VMnFe4 (space group F-43m); PET-OMat-S (machine-learned potential) (remark: without LO-TO splitting); top zone-centre optical mode 401 cm^-1
thoreaulite (Ta$_{2}$SnO$_{6}$), under 20 GPa pressure; PBEsol; volume 11 Å³ per atom [experiment: Ta2SnO6 (Cc) at ambient pressure: volume 12.85 Å³/atom (diffraction)]
Rh$_{5}$TlAl$_{4}$ (space group P4/mmm); HSE06; volume 14 Å³ per atom
Hf4GaSe8 (space group F-43m); HSE06; enthalpy of formation -1.3 eV/atom